Computed values

With r2SCAN, we obtain for a neutral Cr vacancy (site 1 of 2) in HfCr2 (space group P63/mmc) (36-atom cell) a DOS within ~0.4 eV of E_F of 0.905 states/eV per atom.
Calculations on Al2Ti3N5 (space group #12) with r2SCAN yield a DOS within ~0.4 eV of E_F of 0.325 states/eV per atom.
Calculations on Co3Cu3S4Se2 (space group #156) with PBE yield a DOS within ~0.4 eV of E_F of 0.708 states/eV per atom, a spin polarization near the Fermi level of -8.63 % and a largest local spin magnetic moment μ_spin of 0.838 μ_B.
With RPBE, we obtain for cattierite (CoS2) a DOS within ~0.4 eV of E_F of 0.486 states/eV per atom, a spin polarization near the Fermi level of 45.70 % and a largest local spin magnetic moment μ_spin of 0.820 μ_B. Experimentally, CoS2 (Pa-3) has an ordered moment of 0.9 μB (pyrite, for Co, 2 K).
Calculations on MoNbS4 (space group #187) with PBEsol (remark: doubtful) yield a DOS within ~0.4 eV of E_F of 0.362 states/eV per atom.
With LDA, we obtain for Co2VTiSi2 (space group #31) a DOS within ~0.4 eV of E_F of 0.824 states/eV per atom.
With r2SCAN, we obtain for a neutral P-on-N antisite (site 1 of 5) in Al3Ga3N5P (space group #156) (supercell of 36 atoms) a DOS within ~0.4 eV of E_F of 0.036 states/eV per atom.
Calculations on Sb replacing As in Al2InSrAs (space group #156) (on 1 of 6 sublattice sites) with PBEsol yield a DOS within ~0.4 eV of E_F of 0.370 states/eV per atom.